Simulation summary

Task: estimate the PBEsol result for YGdSb$_{2}$ in R-3m, rhombohedral.
Answer: net magnetization 1.7 Bohr magnetons per atom

Task: estimate the HISS result for Al$_{2}$Mo in I4/mmm, tetragonal (on the lattice of CoAl2) (remark: doubtful: differences from other cells or methods may come from unequal k-meshes, smearings or other settings).
Answer: elastic constant C$_{11}$ 192.7 GPa, elastic constant C$_{12}$ 523.6 GPa, elastic constant C$_{13}$ 285.8 GPa, elastic constant C$_{33}$ 467.2 GPa and elastic constant C$_{44}$ 138.7 GPa

Q: What does PBEsol give for ordered Cd$_{0.125}$Hg$_{0.375}$Zn$_{0.5}$Se in P3m1, trigonal (+1.6% biaxial strain in the (10-10) plane)?
A: The energy relative to the unstrained structure is 3.430 meV per atom and the average in-plane stress (σ$_{xx}$ + σ$_{yy}$)/2 (tensile > 0) is 1.368 GPa.

Task: estimate the LDA result for K2NiF4-type Ca$_{2}$SiO$_{4}$ (at 16 GPa).
Answer: volume 10 Å3/atom
As measured, Ca2SiO4 (P21/c) at ambient pressure has a volume of 12.33 Å³/atom (diffraction).

Task: estimate the r²SCAN result for CrMo$_{2}$W$_{2}$N$_{5}$ in P3m1, trigonal (at 10 GPa).
Answer: average DOS within approximately ±0.4 eV of the Fermi level 0.623 states/eV per atom

Task: estimate the PET-OMAD-S (machine-learned potential) result for ZnCdSn4O6 in Pm (at 2.5 GPa).
Answer: volume 16 Å3/atom

Task: estimate the PET-MAD-S 1.6 (machine-learned potential) result for WCuS$_{4}$ in P2/c, monoclinic (at 2 GPa).
Answer: volume 18 Å3/atom

Task: estimate the PET-MAD-S 1.6 (machine-learned potential) result for Cu$_{2}$Ni$_{3}$Co$_{3}$Nb$_{4}$ in Pm, monoclinic (+0.8% biaxial strain in the (001) plane).
Answer: volume 13 Å3/atom